First-principles data

[RPA@r²SCAN] germanium disulfide (space group P3121): E_f = -0.4 eV/atom; vs experimental value: GeS2 (P21/c): formation enthalpy -125 kJ/mol, or -0.431 eV per atom (at 298 K, by fluorine bomb calorimetry)
[AM05] SrHfSb2O8 (space group P-3m1) (remark: doubtful: it includes the strain energy of another functional's geometry): E_f = -2.0 eV/atom
[r²SCAN+SOC] ScRhSi (space group Pnma): E_f = -1.2 eV/atom
[PET-OMat-S (machine-learned potential)] HfTiIr4Zn2 (space group I4mm): E_f = -0.7 eV/atom
[DFT-r2SCAN] Mn2GeAl (space group P4/mmm) (remark: doubtful: it includes the strain energy of another functional's geometry): E_f = 0.1 eV/atom
[DFT-PBEsol] Ir3RhPt2 (space group P3m1): E_f = 0.1 eV/atom
[DFT-r2SCAN] Ce2Pd4CuGa3 (space group P-4m2) (remark: doubtful): E_f = -0.7 eV/atom
[DFT-PBEsol] L12 niobium trialuminide: E_f = -0.3 eV/atom; vs experimental value: NbAl3 (I4/mmm): formation enthalpy -28.4 kcal/mol (298 K)
[PET-OMat-S (machine-learned potential)] MnNi3 (space group P63/mmc): E_f = -0.1 eV/atom
[DFT-PBEsol] CaIrGaSn (space group Cmc21): E_f = -0.6 eV/atom
[DFT-r2SCAN] Cr2Fe3Ni4 (space group C2/m) (remark: doubtful: it includes the strain energy of another functional's geometry): E_f = 0.1 eV/atom
[DFT-PBEsol] strontium pyroborate (space group Immm): E_f = -2.8 eV/atom
[DFT-PBEsol] NaScPb2O6 (space group R3): E_f = -1.7 eV/atom
[DFT-r2SCAN] IrCo2CuGa4 (space group R-3m) (remark: doubtful: a missing or small moment may come from starting with too little spin, or none): E_f = -0.2 eV/atom
[PET-OMat-S (machine-learned potential)] eta-TiNi3: E_f = -0.5 eV/atom; vs experimental value: formation enthalpy -175 kJ/mol (solution calorimetry in liquid Al)
[PET-OMAD-S (machine-learned potential)] Y2WMoSi2C (space group Cm): E_f = -0.6 eV/atom
[DFT-r2SCAN] Nb4Pd3 (space group P6/mmm): E_f = -0.2 eV/atom
[PET-MAD-S 1.6 (machine-learned potential)] Ir7Sn (space group Fm-3m): E_f = 0.0 eV/atom
[DFT-PBEsol] CeNi2In (space group Fm-3m): E_f = -0.3 eV/atom
[DFT-r2SCAN] Hf6ZnAl5 (space group Cmmm): E_f = -0.3 eV/atom
[DFT-HSE06] Ti3Pd4 (space group I4/mmm): E_f = -0.7 eV/atom
[DFT-PBEsol] MgAg6Al (space group P4/mmm): E_f = -0.1 eV/atom
[DFT (LDA)] strontium plumbate (space group Pm-3m) (remark: doubtful: it includes the strain energy of another functional's geometry): E_f = -1.9 eV/atom; vs experimental value: SrPbO3 (Pnma): formation enthalpy -949.4 kJ/mol (powder, 298.15 K, isoperibol solution calorimetry in 6M HCl)
[OFR2] CaTi2In4 (space group I4/mmm): E_f = -0.3 eV/atom